Q: What does r2SCAN meta-GGA give for PdSc2N2 (I4/mmm)?
A: The magnetic moment is 0.00 μB/atom.

Q: What does HSE06 hybrid DFT give for Cs2CeCl6 (P-3m1)?
A: The calculated band gap is 3.21 eV.

Q: What does r2SCAN, of the electrons alone, at long wavelengths give for RbBF4 (F-43m)?
A: The refractive index is 1.322 and the birefringence is 0.000.
In experiments on RbBF4 (Pnma), the refractive index is 1.333 (at 589 nm).

Q: What does r2SCAN meta-GGA give for magnesium aluminum sulfide (MgAl2S4) (I-4)?
A: The calculated least direct gap is 3.95 eV.
Experiment gives MgAl2S4 (Pnma) a band gap of 4.33 eV (single crystal, 13 K, optical absorption).

Q: What does HSE06 hybrid DFT give for WTeO5 (P21)?
A: The calculated least direct gap is 4.28 eV.

Q: What does r2SCAN meta-GGA give for SrSiF6 (R-3)?
A: The electronic permittivity is 1.94, the lowest optical vibration at Γ is 104 cm⁻¹ and the highest vibration at Γ, with the longitudinal shift is 833 cm⁻¹.

Q: What does anisotropic Eliashberg theory in PBEsol give for HgIn3 (R-3m)?
A: The superconducting temperature by anisotropic Eliashberg theory is 4.4 K.

Task: estimate the r2SCAN meta-GGA result for lithium titanium nitride (LiTi2N3) (Immm) (no spin).
Answer: formation energy -1.53 eV/atom

Task: estimate the r2SCAN meta-GGA result for Li3BiBrCl5 (P1).
Answer: formation energy -1.64 eV/atom

Q: What does DFT (PBEsol) give for the Nb-Pt-Cd compound Nb6PtCd (Pm-3)?
A: The logarithmic mean energy of the phonons that couple is 12.5 meV, the London penetration depth without defects is 91 nm, the coherence length without defects is 7 nm, the spread of the superconducting gap over the Fermi surface is 33 % and the product of λ and the phonons' mean square energy is 359 meV².

Task: estimate the r2SCAN meta-GGA result for Cs2(N3)Cl (P4/mmm).
Answer: magnetic moment 0.00 μB/atom

Task: estimate the r2SCAN+rVV10 result for lithium silicide (Li3Si2) (R-3m).
Answer: density 1.77 g/cm³, cohesive energy 2.97 eV/atom and states at Fermi level 0.293 per eV per atom

Task: estimate the r2SCAN meta-GGA result for AgAsF6 (R-3) (no spin).
Answer: density 4.40 g/cm³ and cohesive energy 3.46 eV/atom

Task: estimate the isotropic Eliashberg theory in PBEsol result for the Ti-Ru-Rh compound Ti2RuRh (Fm-3m).
Answer: superconducting temperature by isotropic Eliashberg theory 5.1 K

Task: estimate the r2SCAN meta-GGA result for BiAsO4 (I41/amd).
Answer: density-of-states mass of the electrons 4.18 mₑ, electron mass in the lightest direction 1.08 mₑ, electron mass in the heaviest direction 2.20 mₑ, electrons' distance to the next band at their edge 0.16 eV, density-of-states mass of the holes 3.40 mₑ and hole mass in the lightest direction 0.67 mₑ

Q: What does r2SCAN+rVV10 give for PbIBr (Pnma)?
A: The density is 7.00 g/cm³, the energy above competing phases is 6 meV/atom and the cohesive energy is 2.90 eV/atom.